Calculated properties

[OFR2] zinc-blende cadmium(II) selenide (F-43m): mean atomic volume = 28.2 A^3/atom; vs experimental value: CdSe (P63mc): volume 28.05 Å³/atom (diffraction)